First-principles data

At the MACE-MPA-0 (machine-learned potential) level, B20 CoSi (P213) shows a bulk modulus of 254 GPa. Experimentally, it has a bulk modulus of 207 GPa.
According to MACE-MPA-0 (machine-learned potential), Pb4Al2TaNbO12 (#139) has a bulk modulus of 168 GPa.
According to MACE-MPA-0 (machine-learned potential), Hf4AuMgAl6 (#12) has a bulk modulus of 134 GPa.
According to PBEsol, rock-salt RbF (Fm-3m) has a bulk modulus of 29 GPa. In the lab, it shows a bulk modulus of 27.3 GPa (NaCl type).